Computed values

ScPb2NbO6 (Amm2) by MACE-MPA-0 (machine-learned potential) => Hill-averaged shear modulus G_H 44.27 GPa, E_Hill 114.6 GPa
Ni3Cu5 (Cm) by EAM (force field) => Hill-averaged shear modulus G_H 59.95 GPa, E_Hill 158.8 GPa
D03-ordered Fe3Al by PET-OMat-S (machine-learned potential) => Hill-averaged shear modulus G_H 48.29 GPa, E_Hill 128.9 GPa, stiffness matrix element C11 140.8 GPa, stiffness matrix element C12 124.7 GPa, stiffness matrix element C44 124.8 GPa, ν_VRH 0.335 [experiment: Young's modulus 141 GPa (D03, 298 K), C11 179 GPa (sound velocities), C12 131 GPa (298 K), C44 131 GPa (298 K)]
CeBa2NbO6 (P4/mmm) by SevenNet-l3i5 (machine-learned potential) => Hill-averaged shear modulus G_H 58.79 GPa, E_Hill 152.2 GPa, stiffness matrix element C11 235.0 GPa, stiffness matrix element C12 71.94 GPa, stiffness matrix element C13 66.58 GPa, stiffness matrix element C33 229.7 GPa
Au7Zn (P2/m) by MACE-MPA-0 (machine-learned potential) => Hill-averaged shear modulus G_H 17.07 GPa, E_Hill 48.99 GPa
ZrNbN2 (P3m1) by PET-OMAD-S (machine-learned potential) => Hill-averaged shear modulus G_H 128.5 GPa, E_Hill 330.8 GPa, stiffness matrix element C11 421.1 GPa, stiffness matrix element C12 148.4 GPa, stiffness matrix element C13 209.5 GPa, stiffness matrix element C33 360.5 GPa
FeCoNi (I4mm) by MEAM (force field) => Hill-averaged shear modulus G_H 70.22 GPa, E_Hill 187.9 GPa, stiffness matrix element C11 345.6 GPa, stiffness matrix element C12 85.07 GPa, stiffness matrix element C13 148.2 GPa, stiffness matrix element C33 284.9 GPa [experiment: FeCoNi (Fm-3m): shear modulus 60 GPa (polycrystal); FeCoNi (fcc, Fm-3m): Young's modulus 162.3 GPa (tensile test)]
NaEuZn2 (P4/mmm) by SevenNet-l3i5 (machine-learned potential) (remark: not the ground state) => Hill-averaged shear modulus G_H 10.22 GPa, E_Hill 26.09 GPa, stiffness matrix element C11 27.62 GPa, stiffness matrix element C12 16.29 GPa, stiffness matrix element C13 14.93 GPa, stiffness matrix element C33 28.00 GPa
IrP3 (Im-3), on the lattice of IrAs3 by PET-OMat-S (machine-learned potential) => Hill-averaged shear modulus G_H 77.36 GPa, E_Hill 167.8 GPa, stiffness matrix element C11 177.8 GPa, stiffness matrix element C12 12.09 GPa, stiffness matrix element C44 73.91 GPa, ν_VRH 0.085
CoTi (Pm-3m) by EAM (force field) => Hill-averaged shear modulus G_H 29.99 GPa, E_Hill 83.50 GPa, stiffness matrix element C11 132.6 GPa, stiffness matrix element C12 127.3 GPa, stiffness matrix element C44 87.65 GPa, ν_VRH 0.392 [experiment: shear modulus 54 GPa, Young's modulus 143 GPa, C11 203 GPa (rectangular parallelepiped resonance), C12 129 GPa (rectangular parallelepiped resonance), C44 68 GPa (rectangular parallelepiped resonance)]
Sr2ZrSnO6 (Amm2) by rigid-ion Morse (force field) (remark: doubtful) => Hill-averaged shear modulus G_H 97.46 GPa, E_Hill 245.1 GPa, ν_VRH 0.257, polycrystalline longitudinal elastic wave velocity v_l 7.218 km s⁻¹, transverse sound velocity v_t of the polycrystalline aggregate 4.126 km s⁻¹, Debye temperature from elastic constants 566.9 K
HfSi2C3 (Cmc2_1) by PET-OMAD-S (machine-learned potential) => Hill-averaged shear modulus G_H 88.95 GPa, E_Hill 231.2 GPa, ν_VRH 0.300, polycrystalline longitudinal elastic wave velocity v_l 6.994 km s⁻¹, transverse sound velocity v_t of the polycrystalline aggregate 3.741 km s⁻¹, Debye temperature from elastic constants 546.6 K
Hf2ZrSnO8 (R3m) by MACE-MPA-0 (machine-learned potential) => Hill-averaged shear modulus G_H 96.85 GPa, E_Hill 256.0 GPa, stiffness matrix element C11 372.6 GPa, stiffness matrix element C12 149.9 GPa, stiffness matrix element C13 205.5 GPa, stiffness matrix element C33 290.7 GPa
CaSc2Ge2 (P4mm) by PET-OMAD-S (machine-learned potential) => Hill-averaged shear modulus G_H 10.11 GPa, E_Hill 27.85 GPa, stiffness matrix element C11 82.98 GPa, stiffness matrix element C12 3.18 GPa, stiffness matrix element C13 31.29 GPa, stiffness matrix element C33 45.10 GPa
GeTiO3 (Pm-3m) by GGA-PBEsol => Hill-averaged shear modulus G_H 88.78 GPa, E_Hill 231.6 GPa, stiffness matrix element C11 343.9 GPa, stiffness matrix element C12 124.4 GPa, stiffness matrix element C44 77.01 GPa
cubic SrSnO3 by PET-OMAD-S (machine-learned potential) => Hill-averaged shear modulus G_H 91.74 GPa, E_Hill 229.3 GPa, stiffness matrix element C11 302.2 GPa, stiffness matrix element C12 78.01 GPa, stiffness matrix element C44 80.22 GPa, ν_VRH 0.250
epsilon-InSe (P-6m2) by PET-OMAD-S+D3(BJ) (machine-learned potential) => Hill-averaged shear modulus G_H 17.99 GPa, E_Hill 46.33 GPa, stiffness matrix element C11 69.34 GPa, stiffness matrix element C12 29.33 GPa, stiffness matrix element C13 19.90 GPa, stiffness matrix element C33 54.62 GPa
Ga2PSb (P-4m2) by GGA-PBEsol => Hill-averaged shear modulus G_H 38.89 GPa, E_Hill 97.18 GPa, stiffness matrix element C11 123.8 GPa, stiffness matrix element C12 24.55 GPa, stiffness matrix element C13 45.58 GPa, stiffness matrix element C33 103.0 GPa
Ag2InGaTe4 (I-4) by GGA-PBEsol => Hill-averaged shear modulus G_H 16.17 GPa, E_Hill 43.50 GPa, stiffness matrix element C11 60.62 GPa, stiffness matrix element C12 39.98 GPa, stiffness matrix element C13 40.14 GPa
In2AlNAs2 (P3m1) by MACE-MPA-0 (machine-learned potential) => Hill-averaged shear modulus G_H 26.85 GPa, E_Hill 71.62 GPa, stiffness matrix element C11 116.1 GPa, stiffness matrix element C12 49.87 GPa, stiffness matrix element C13 46.51 GPa, stiffness matrix element C33 129.4 GPa
TaHfN (P4/nmm) by PET-OMAD-S (machine-learned potential) => Hill-averaged shear modulus G_H 71.36 GPa, E_Hill 189.1 GPa, stiffness matrix element C11 308.0 GPa, stiffness matrix element C12 188.7 GPa, stiffness matrix element C13 120.3 GPa, stiffness matrix element C33 210.0 GPa
Ni5Co3Al8 (Pmmm) by SevenNet-l3i5 (machine-learned potential) => Hill-averaged shear modulus G_H 52.68 GPa, E_Hill 142.8 GPa, ν_VRH 0.355, polycrystalline longitudinal elastic wave velocity v_l 6.278 km s⁻¹, transverse sound velocity v_t of the polycrystalline aggregate 2.974 km s⁻¹, Debye temperature from elastic constants 435.7 K
zincblende CdSe (F-43m) by DFT-LDA => Hill-averaged shear modulus G_H 16.27 GPa, E_Hill 44.66 GPa, stiffness matrix element C11 70.51 GPa, stiffness matrix element C12 51.94 GPa, stiffness matrix element C44 23.69 GPa [experiment: CdSe (F-43m): Young's modulus 53 GPa (film, on GaSb (211)B substrate, nanoindentation); CdSe (P63mc): shear modulus 15.3 GPa]
Ca3ZnO4 (Pm-3m) by MACE-MPA-0+D3(BJ) (machine-learned potential) => Hill-averaged shear modulus G_H 77.21 GPa, E_Hill 191.7 GPa, stiffness matrix element C11 233.9 GPa, stiffness matrix element C12 68.53 GPa, stiffness matrix element C44 73.77 GPa, ν_VRH 0.242